First-principles data

Q: What does r²SCAN with spin–orbit coupling give for electrons in the conduction band of strontium tellurate (Pbcn)?
A: The peak relaxation-time-normalized power factor at 300 K is 3.0 ×10¹⁰ W/(m K² s), the peak relaxation-time-normalized power factor at 600 K is 8.2 ×10¹⁰ W/(m K² s) and the peak relaxation-time-normalized power factor at 900 K is 14 ×10¹⁰ W/(m K² s).

Q: What does r2SCAN meta-GGA give for LaNiSi (I4_1md)?
A: The intraband plasma frequency Ωp is 2.7 eV, the RMS Fermi speed is 0.26 ×10⁶ m/s, the spin-summed Fermi-level DOS is 0.87 per eV per atom, the λ is 0.77, the electron–phonon transport coupling constant λtr is 0.81 and the phonon energy at which the cumulative transport electron-phonon coupling reaches half its total is 15 meV.
In the lab, it shows an electron–phonon coupling constant of 0.48 (polycrystal, by McMillan's formula, from Tc and the calorimetric Debye temperature).

Task: estimate the r2SCAN meta-GGA result for Sr6GaRu2O12 (C2/m).
Answer: formation energy per atom -2.5 eV per atom

Q: What does r²SCAN with spin–orbit coupling give for holes in GaAl2(PO4)3 (C2) (remark: The holes are so heavy that they may hop rather than move in bands, which the calculation assumes)?
A: The absolute Seebeck coefficient S(T = 900 K) at doping level N = 1e+18 cm⁻³ is 878 uV/K, the absolute Seebeck coefficient S(T = 900 K) at doping level N = 1e+19 cm⁻³ is 680 uV/K, the absolute Seebeck coefficient S(T = 900 K) at doping level N = 1e+20 cm⁻³ is 481 uV/K and the absolute Seebeck coefficient S(T = 900 K) at doping level N = 1e+21 cm⁻³ is 283 uV/K.

Task: estimate the r²SCAN+U+rVV10 result for RbMoBr6 (C2/c) (remark: without LO-TO splitting).
Answer: highest-frequency Γ mode without LO–TO splitting 253 cm-1

Q: What does r²SCAN with spin–orbit coupling give for holes in Ag2Mg2TeO6 (C2/m)?
A: The absolute Seebeck coefficient S(T = 900 K) at doping level N = 1e+18 cm⁻³ is 736 uV/K, the absolute Seebeck coefficient S(T = 900 K) at doping level N = 1e+19 cm⁻³ is 538 uV/K, the absolute Seebeck coefficient S(T = 900 K) at doping level N = 1e+20 cm⁻³ is 340 uV/K and the absolute Seebeck coefficient S(T = 900 K) at doping level N = 1e+21 cm⁻³ is 152 uV/K.

Task: estimate the r²SCAN+U and HSE06 result for BaLuFe4O7 (P2_1) (remark: signs depend on the cell's orientation).
Answer: piezoelectric coefficient d14 4.6 pC/N, piezoelectric coefficient d16 -12.8 pC/N, piezoelectric coefficient d21 -5.2 pC/N, piezoelectric coefficient d22 0.0 pC/N, piezoelectric coefficient d23 5.1 pC/N and piezoelectric coefficient d25 12.8 pC/N

Q: What does HSE06 with spin–orbit coupling give for holes in AlSiP (P3m1)?
A: The peak relaxation-time-normalized power factor at 300 K is 11 ×10¹⁰ W/(m K² s), the peak relaxation-time-normalized power factor at 600 K is 29 ×10¹⁰ W/(m K² s) and the peak relaxation-time-normalized power factor at 900 K is 53 ×10¹⁰ W/(m K² s).

Q: What does r²SCAN and r²SCAN+rVV10 give for SiSeS (Ima2)?
A: The refractive index for light polarized along the a axis is 2.316, the refractive index nb (E ∥ b) is 1.928 and the nc is 1.972.

Q: What does r2SCAN meta-GGA give for Y2CuAuO4 (P-6m2) (at 300 K)?
A: The ω at 50% κph accumulation (100 nm grains) is 80 cm-1 and the ω at 90% κph accumulation (100 nm grains) is 220 cm-1.

Task: estimate the r2SCAN meta-GGA result for Cd3ZnO4 (P-43m) (at 300 K).
Answer: lattice contribution to the thermal conductivity 11 W/(m·K), isotope-pure lattice thermal conductivity (LTC) 11 W/(m·K), κ_lat (grain size 100 nm) 6.8 W/(m·K), lattice heat diffusivity 4.6 mm²/s, constant-volume heat capacity 2.32 MJ/(m³ K) and heat-capacity-weighted anharmonic phonon linewidth as a percentage of frequency 1.2

Task: estimate the HSE06 hybrid DFT result for CaBi2RuO6 (C2).
Answer: optical permittivity ε_opt 5.78, real part of the refractive index 2.40, optical anisotropy Δn 0.141, optical reflectivity at photon energies below Eg 0.170 and optical polarizability 20.5 Å³ per formula unit

Task: estimate the HSE06 with spin–orbit coupling result for holes in C2H3KN8O2 (P-1) (remark: The holes are so heavy that they may hop rather than move in bands, which the calculation assumes).
Answer: absolute Seebeck coefficient S(T = 300 K) at doping level N = 1e+18 cm⁻³ 689 uV/K, absolute Seebeck coefficient S(T = 300 K) at doping level N = 1e+19 cm⁻³ 491 uV/K, absolute Seebeck coefficient S(T = 300 K) at doping level N = 1e+20 cm⁻³ 293 uV/K and absolute Seebeck coefficient S(T = 300 K) at doping level N = 1e+21 cm⁻³ 98 uV/K

Q: What does r²SCAN with spin–orbit coupling give for holes in AgMgInSe3 (Cm) (remark: The undoped crystal's own electrons and holes change the coefficient by 10 μV/K or more up to 10¹⁸ per cm³ at 600 K and up to 10¹⁹ at 900 K, and the second set's often at heavier doping and lower temperature too. Those values hang on the gap, and on giving electrons and holes the same relaxation time. r2SCAN usually makes a gap too narrow. HSE06 gives these bands a gap of 1.21 eV)?
A: The absolute Seebeck coefficient S(T = 600 K) at doping level N = 1e+18 cm⁻³ is 642 uV/K, the absolute Seebeck coefficient S(T = 600 K) at doping level N = 1e+19 cm⁻³ is 455 uV/K, the absolute Seebeck coefficient S(T = 600 K) at doping level N = 1e+20 cm⁻³ is 257 uV/K and the absolute Seebeck coefficient S(T = 600 K) at doping level N = 1e+21 cm⁻³ is 77 uV/K.

Task: estimate the r2SCAN meta-GGA result for MgBeSi2As4 (I-4).
Answer: Raman shift Δν̃ of the most intense peak 187 cm-1, Raman peak area percent (strongest line) 26, absolute Raman efficiency of the dominant peak 2000 ×10⁻⁹ per cm per sr, combined scattering efficiency of all Raman-active modes 7400 ×10⁻⁹ per cm per sr and directionally averaged high-frequency permittivity 9.40

Q: What does r²SCAN with spin–orbit coupling give for LaYS2F2 (P4mm)?
A: The intrinsic σ/τ along the a axis at 900 K is 0.00021 ×10¹⁸ per Ω m s and the undoped electrical conductivity over relaxation time along the c axis at 900 K is 7.8e-05 ×10¹⁸ per Ω m s.